First-principles data

## Fm-3m Cs2GeF6(111) on P-3m1 Er2O2Se(0001)
r²SCAN+rVV10 with HSE06 band edges results
remark: 4f levels left out
VBM of Cs2GeF6 relative to Er2O2Se: -5.97 eV
CBM of Cs2GeF6 relative to Er2O2Se: -0.148 eV

## hexagonal CdSe(0001)A/α-Zn2SiO4(21-31) heterojunction, lattice match 3
r²SCAN+rVV10 with HSE06 band edges results
VBM of CdSe relative to Zn2SiO4: 1.97 eV
CBM of CdSe relative to Zn2SiO4: -1.43 eV

## trigonal SrZn2As2(0001)/cubic CdS(111)A
r²SCAN+rVV10 results
W_sep: 0.928 J m-2
minimum interfacial distance: 2.54 Å
interface dipole Δ: 0.548 eV

## face-centered cubic Al(111)/TiO2(100) (P42/mnm)
r²SCAN+rVV10 results
remark: this method failed a lab check: work of separation
W_sep: 1.15 J m-2

## tetragonal TiAl3(101)/tetragonal SnO2(101)
r²SCAN+rVV10 results
minimum interfacial distance: 1.75 Å
interface dipole Δ: -1.14 eV

## cubic LiBr(100)/cubic ZnSe(110) heterojunction
r²SCAN+rVV10 with HSE06 band edges results
VBM of LiBr relative to ZnSe: -1.40 eV
CBM of LiBr relative to ZnSe: 2.40 eV

## Hf3Si (P42/n, no. 86)
r2SCAN meta-GGA results
modulus of rigidity (G): 74 GPa
Young modulus: 187 GPa

## hexagonal GaS(0001)/trigonal La2O3(0001) heterojunction
r²SCAN+rVV10 with HSE06 band edges results
VBM of GaS relative to La2O3: 0.306 eV
CBM of GaS relative to La2O3: -2.69 eV

## orthorhombic SiS2(010)/cubic GaAs(100) heterojunction
r²SCAN+rVV10 with HSE06 band edges results
VBM of SiS2 relative to GaAs: -2.74 eV
CBM of SiS2 relative to GaAs: -0.166 eV

## film of ZrSi on Si(111)
r²SCAN with HSE06 band edges results
n-type Schottky barrier: 0.264 eV
p-type Schottky barrier: 0.855 eV

## cubic LuS(100)/cubic SrTiO3(100)
r²SCAN+rVV10 results
minimum interfacial distance: 2.33 Å
interface dipole Δ: -1.49 eV

## body-centered cubic W(110)/cubic Pd16S7(110)
r²SCAN+rVV10 results
W_sep: 4.28 J m-2
minimum interfacial distance: 2.47 Å
contact potential difference Φ(W) − Φ(Pd16S7): 0.182 eV

## face-centered cubic Al(111)/antifluorite K2Te(111), lattice match 2
r²SCAN+rVV10 results
remark: this method failed a lab check: work of separation
W_sep: 0.307 J m-2

## β-tridymite SiO2 (P63/mmc)
r2SCAN meta-GGA results
volume per atom: 17 A^3/atom
experiment: volume = 15.23 Å³/atom (diffraction)

## Er2RuIr (P4/mmm, no. 123), (212)-oriented surface
r2SCAN meta-GGA results
γ_surf: 1.9 J m-2

## Fm-3m SrF2(111) on P63/mmc LaSeF(10-12), fit 2
r²SCAN+rVV10 results
W_sep: 0.795 J m-2
minimum interfacial distance: 2.35 Å
interface dipole Δ: -0.468 eV